DFT results

| Compound | Symmetry | Functional | Result | observed |
|---|---|---|---|---|
| Al1 C8 Cl6 Rb3 | P1 | r2SCAN+rVV10 | density 2.50 g/cm³; cohesive energy 5.39 eV/atom | - |
| ordered Mg₀.₂₅Zn₀.₇₅O | Pm3̄m | r2SCANh | calculated band gap 2.86 eV | Mg0.25Zn0.75O (alloy, P63mc): band gap 3.83 eV (film, optical absorption) |